Calculated properties

HISS gives ZnGeAs2 (R3m) a calculated energy gap of 0.00 eV. When ZnGeAs2 (chalcopyrite, I-42d) is measured, the band gap is 1.15 eV (at Γ).

DFT-HSE06 predicts that monoclinic Cd1 I6 Sn2 (C2/m, No. 12) (+1% axial strain in the [100] direction) has a calculated energy gap of 2.22 eV.

TPSSh gives beta-Si₃N₄ (+1% equibiaxial strain in (0001)) a calculated energy gap of 5.41 eV. Experiment gives unstrained Si3N4 (amorphous) a band gap of 5.0 eV (approximate value).

MS-B86bl predicts that tetragonal Mg1 Mo2 Pt3 (P4/mmm, No. 123) has a calculated energy gap of 0.00 eV.

WC gives Ru2Ni (I4/mmm) a calculated energy gap of 0.00 eV.

DFT-PBEsol gives rhombohedral H6 Pd1 Pt1 (R-3, No. 148) (+1.6% equibiaxial strain in (10-10)) a calculated energy gap of 0.00 eV.

BLYP gives cubic Al2 Cu1 Pt1 (Fm-3m, No. 225) a calculated energy gap of 0.00 eV.

vdW-DF3-opt1 gives Zn3Ga (P-1) a calculated energy gap of 0.00 eV.

HISS+SOC gives monoclinic Cd1 Cl4 Nb1 (C2/m, No. 12) a calculated energy gap of 0.00 eV.

r2SCANh predicts that tetragonal S5 Sr4 Zn1 (I4/mmm, No. 139) has a calculated energy gap of 2.60 eV.

DFT (LDA) predicts that orthorhombic Mo1 N4 Nb1 Zr2 (Pmm2, No. 25) has a calculated energy gap of 0.00 eV.

CAM-B3LYP predicts that rhombohedral Al₄C₃ (+2.4% axial strain in the [11-20] direction) has a calculated energy gap of 5.08 eV. When unstrained Al4C3 (R-3m) is measured, the band gap is 3.0 eV (approximate value).

vdW-DF-C09 predicts that monoclinic Hf3 Se6 Ta1 Te2 (P2/m, No. 10) has a calculated energy gap of 0.00 eV.

HISS predicts that TaWMo2 (Cmmm) has a calculated energy gap of 0.00 eV.

DFT-HSE06 gives rock-salt ZrN (Fm-3m) (+2.4% uniaxial strain along [001], other dimensions held) a calculated energy gap of 0.00 eV. Experiment gives unstrained ZrN (Fm-3m) a band gap of 0 eV (a metal, no gap).

WC gives rhombohedral Cu1 Ge2 Sr1 (R-3m, No. 166) a calculated energy gap of 0.00 eV.

DSH predicts that Ga3Al2As5 (I-4m2) (on the lattice of Ga3Al2P5) has a calculated energy gap of 1.93 eV. Measurements on Al0.40Ga0.60As (alloy, F-43m) find a band gap of 1.92 eV (film, 296 K, band-edge photoluminescence peak energy, composition by AES).

DFT-PBEsol gives orthorhombic Au3 Cu5 (Cmmm, No. 65) (+2.4% equibiaxial strain in (001)) a calculated energy gap of 0.00 eV.

DFT-HSE06 predicts that orthorhombic Pd3 Ti2 Zn6 Zr1 (Imm2, No. 44) has a calculated energy gap of 0.00 eV.

DFT-PBEsol gives monoclinic Al1 Br4 Hg2 In1 (Cm, No. 8) a calculated energy gap of 1.17 eV.

HISS predicts that tetragonal C1 N1 Zr4 (I-4m2, No. 119) has a calculated energy gap of 0.00 eV.

N12 gives Sn3Ge3Pb4 (R3m) a calculated energy gap of 0.00 eV.

evGW0@r2SCAN predicts that cubic Al1 Au1 Hf1 (F-43m, No. 216) has a calculated energy gap of 0.97 eV.

WC gives Mg2Cd3SeS4 (Cm) a calculated energy gap of 1.61 eV.

HISS predicts that 1T-PtS2 (P-3m1) (+1.5% biaxial strain in the (10-10) plane) has a calculated energy gap of 1.76 eV. Measurements on unstrained PtS2 (P-3m1) find a band gap of 0.95 eV.

DFT-HSE06 predicts that wurtzite BP has a calculated energy gap of 1.70 eV. As measured, BP (zinc blende, F-43m) has a band gap of 2.0 eV.

B1WC predicts that orthorhombic Ag1 Li1 Se1 (Cmme, No. 67) has a calculated energy gap of 2.61 eV.

HSE03 gives tetragonal In1 Mg1 Rh2 (P4/mmm, No. 123) a calculated energy gap of 0.00 eV.

r2SCANh gives monoclinic Ge3 O8 Sn1 (C2/m, No. 12) a calculated energy gap of 3.07 eV.

DFT-HSE06 gives monoclinic Al2 Mo1 (P2/m, No. 10) (constrained to the TiAl₂ lattice) a calculated energy gap of 0.00 eV. In experiments on unstrained Al2 Mo1 (phase not stated), the band gap is 0 eV (metallic, no gap).

DFT-PBEsol predicts that zincblende MgTe (-3.6% uniaxial deformation along [001], cell otherwise fixed) has a calculated energy gap of 2.44 eV. When unstrained MgTe (F-43m) is measured, the band gap is 3.5 eV (quoted in the Experimental column of Table 1).

rSCAN gives Nb5Pb3 (Cmmm) a calculated energy gap of 0.00 eV.